Calculated properties

Formula, Symmetry, Case, Method, Remark, Result, measured
VNi, P21/m, "+1.6% uniaxial strain along [010], other dimensions held", DFT-PBEsol, -, minimum optical phonon frequency ω_min at the Γ point (imaginary modes negative) 125.8 cm-1, -
MoWPt10, C2/m, -, DFT-HSE06, -, computed bandgap energy 0.00 eV, -
tetragonal NbTaTi2Ge2, P-4m2, -, DFT-PBEsol, without LO-TO splitting, highest-frequency Γ mode without LO–TO splitting 287 cm-1, -
MgCd2HgTe4, P-42m, at 4 GPa, DFT-r2SCAN, -, volume per atom 32.1 Å^3/atom, -
orthorhombic K2Rb2SeS, Pmn21, under biaxial strain of +1% in the (010) plane, DFT-HSE06, -, computed minimum direct band gap 3.040 eV, -
orthorhombic TaBa2RbO5, Immm, "+1.6% (010) biaxial strain, out-of-plane dimension fixed", r2SCANh, -, computed minimum direct band gap 4.439 eV, -
xenotime yttrium(III) phosphate, -, -, r2SCAN+rVV10, -, volume per atom 11.9 Å^3/atom, volume 11.94 Å³/atom (diffraction)
orthorhombic V2ZrTaN4, Pmm2, -, DFT-PBEsol, -, minimum optical phonon frequency ω_min at the Γ point (imaginary modes negative) 173.4 cm-1; EPC constant λ 0.281; electronic mean free path at room temperature 4.504 nm, -